Calculated properties

Within DFT-r2SCAN, N substituting for S (site 1 of 4) in HgMg4ZnS4Se2 (Cm) (1 in 8) (remark: doubtful) is found to have a substitution energy E_sub of 3.94 eV.
Pd (Fm-3m, #225) was studied in DFT-PBE, where its cell volume per atom equals 15.2 Å³ per atom. Measurements on it find a volume of 14.71 Å³/atom (diffraction).
Within DFT (LDA), InGa2Al3N6 (Cm, #8) is found to have a computed widest gap in the density of states around E_F of 2.175 eV and a computed ε(lowest unoccupied) − ε(highest occupied) of 2.175 eV.
AgInAsCl (P3m1, #156) was studied in DFT-PBEsol, where its enthalpy of formation equals -0.29 eV per atom.
Al3GaP2As2 (Fmm2, #42) was studied in DFT-PBE, where its mixing energy relative to Al2PAs and Ga2PAs in the P-4m2 structure equals 2.425 meV per atom.
Within PBE+D3(BJ), a 2D slab of Bi2Te3 (R-3m, #166) (2 layers) is found to have an E_vac − E_CBM of 4.41 eV. Experiment gives Bi2Te3 (R-3m) an electron affinity of 5.2 eV.
Within DFT-PBE, Mn substituting for Zn (site 2 of 2) in MgZn2O3 (P63mc) (1 in 12) (remark: doubtful) is found to have a computed widest gap in the density of states around E_F of 0.554 eV. When MgZn2O3 (alloy, P63mc) is measured, the band gap is 3.99 eV (film, optical transmission).
Within DFT-HSE06, zinc-blende HfC (1 1 0) (10.7 Å film) is found to have an IP of 3.60 eV.